At the r2SCAN meta-GGA level, stannite SnZnCu$_2$S$_4$ shows a bulk modulus of 77 GPa. In experiments on SnZnCu2S4 (ordered kesterite, I-4), the bulk modulus is 74 GPa (300 K, high-pressure powder XRD). According to HSEsol, Zr5Ti2N7 in I4/mmm has a bulk modulus of 288 GPa. According to MACE-MPA-0 (machine-learned potential), Sc8AsP3Sb4 in I4/mmm has a bulk modulus of 74 GPa. According to PET-OMat-S (machine-learned potential), Pd$_2$ZrLaSb$_2$ in P$\bar{3}$m1, trigonal has a bulk modulus of 92 GPa. At the r2SCAN meta-GGA level, Nb$_2$Mg$_3$CaN$_6$ in P1, triclinic shows a bulk modulus of 143 GPa. According to MACE-MPA-0 (machine-learned potential), Sr3YAu4Al4 in Pm has a bulk modulus of 53 GPa. At the PBEsol+D3 level, MgSrSe$_2$ in R$\bar{3}$m, rhombohedral shows a bulk modulus of 56 GPa. According to DFT (PBEsol), InAgTi in P6$_3$/mmc, hexagonal has a bulk modulus of 112 GPa. At the DFT (PBEsol) level, Sn$_5$AlMn$_6$Zr in P$\bar{6}$m2, hexagonal shows a bulk modulus of 136 GPa. According to HSE06 hybrid DFT, Pd5AuCu2 in I4/mmm has a bulk modulus of 157 GPa. According to SevenNet-l3i5 (machine-learned potential), Ni$_5$PdFeMn$_3$ in Pmm2, orthorhombic (remark: doubtful: it relaxed to a cell whose proportions differ from the given one's by over 8%) has a bulk modulus of 151 GPa. According to EAM (force field), Cu$_4$AgPt$_2$Ni in Pmm2, orthorhombic has a bulk modulus of 141 GPa.